compound; symmetry; case; functional; remark; result; experimental value
InAl3P3As; Amm2; at 0.5 GPa; r²SCAN; -; "longest As bond length in the first coordination shell 2.547 Å; ΔV/V -0.608 %"; -
TiNi2; Cmcm; -; PBEsol; without LO-TO splitting; ω_max(Γ) 287 cm⁻¹; -
Mg₂ZnO₃ (magnesium zinc oxide); Cmc2₁, no. 36; -; PBEsol; -; formation energy -2.31 eV/atom; -
Nb4PdAg; Cmmm; -; HSE06; -; formation energy -0.11 eV/atom; -
β-NbH; -; -; PBEsol; -; formation energy -0.31 eV/atom; -
Ag₂VPO₆; C2/m, no. 12; pressure: 8 GPa; PBEsol; without LO-TO splitting; ω_max(Γ) 1072 cm⁻¹; -
WGeSi; P-62m; on the lattice of RuGeSi; PBEsol; -; "average nearest-neighbor distance ⟨dNN⟩ 2.502 Å; mean distance d_avg of the 12 nearest atoms from the W site 2.760 Å"; -
intermetallic HfPtAg₂; I4/mmm, no. 139; -; PBEsol; -; Debye characteristic temperature from elastic data 250.5 K; -
CaTa2O6; C2/m; -; r²SCAN; -; average electron effective mass 1.22 m_e; -
intermetallic HfZr₂Au; P4/mmm, no. 123; -; HSE06; -; bulk modulus K 115 GPa; -
Zn4SSe3; Cm; -; r²SCAN; -; average volume per atom 21.9 Å³ per atom; -
RbAuSeS; Pmc2₁, no. 26; -; r²SCAN; -; ε(0) 8.7; -
Fr2Mn2BrCl5; Amm2; +2.4% uniaxial strain along [100], other dimensions held; r2SCAN+rVV10; not the ground state; magnetic moment 1.00 μB per atom; -
CuSn₃O₄ (copper tin oxide); Amm2, no. 38; constrained to the CdSn₃O₄ lattice; rVV10; without LO-TO splitting; ω_max(Γ) 484 cm⁻¹; -
ordered Ge₀.₆Sn₀.₄Se₀.₈Te₀.₂; R3m, no. 160; -; vdW-DF3-opt2; doubtful: it includes the strain energy of another functional's geometry; formation energy -0.30 eV/atom; -
ordered HgSe₀.₇₅Te₀.₂₅; R3m, no. 160; -; Stillinger-Weber (force field); -; average volume per atom 29.5 Å³ per atom; -
zircon-type GdAsO₄; -; -; PBEsol; -; largest single-site spin moment (m_max) 6.883 Bohr magnetons; -
Lu₂Ge₂O₇; Fd3̄m, no. 227; constrained to the Lu₂Si₂O₇ lattice; PBEsol; -; ε(0) 14.0; -
VPd5Zn; P4/mmm; -; LDA; -; average volume per atom 14.5 Å³ per atom; -
A15 V₃Ir; Pm3̄n, no. 223; [001] axis strained uniaxially by -1.5%; HSE06; -; calculated bandgap energy 0.00 eV; unstrained V3Ir (A15, Pm-3n): band gap = 0 eV (a metal, no gap)
Zn₂TaN₃ (zinc tantalum nitride); Cmc2₁, no. 36; -; r2SCAN50; -; average volume per atom 12.4 Å³ per atom; -
InAl₅As₃P₃; P3m1, no. 156; -; HISS; -; "calculated min. direct gap 2.479 eV; harmonic average of the effective mass of holes over crystal directions 0.313 m_e"; -
Ba₂CuNiO₄ (barium copper nickel oxide); C2/m, no. 12; -1% equibiaxial strain in (001); LDA+U; -; largest single-site spin moment (m_max) 0.579 Bohr magnetons; -
double perovskite Ca₃WO₆; -; +2.4% equibiaxial strain in (100); HSE06; -; average volume per atom 13.3 Å³ per atom; unstrained Ca3WO6 (P21/c): volume = 12.91 Å³/atom (diffraction)
PbGe₃Si; Imm2, no. 44; [010] axis strained uniaxially by +1.5%; r²SCAN; without LO-TO splitting; ω_max(Γ) 421 cm⁻¹; -
TaRu5; Cmmm; -; HSE06; without LO-TO splitting; ω_max(Γ) 252 cm⁻¹; -
intermetallic CdRhNiHg; F4̄3m, no. 216; constrained to the CdRhNiIn lattice; rMS-RPBEl; -; magnetic moment 0.00 μB per atom; -
hexagonal FeGe; P6/mmm, no. 191; +3% equibiaxial strain in (101̄0); HISS; -; calculated bandgap energy 0.00 eV; unstrained FeGe (hexagonal kagome (CoSn type), P6/mmm): band gap = 0 eV (metallic, no gap)
ordered InSb₀.₅P₀.₅; P4̄m2, no. 115; -; LDA; -; average volume per atom 29.0 Å³ per atom; -
Zn3SSe2; P3m1; -; MACE-MPA-0 (machine-learned potential); -; formation energy -0.74 eV/atom; -
intermetallic NiAuAgIn; I4̄m2, no. 119; -; PBEsol; doubtful: differences from other cells or methods may come from unequal k-meshes, smearings or other settings; lowest optical-branch frequency at the BZ center (negative for an imaginary mode) 110.0 cm⁻¹; -
LaAgOS; Cmme, no. 67; -; TPSS; -; calculated min. direct gap 1.928 eV; -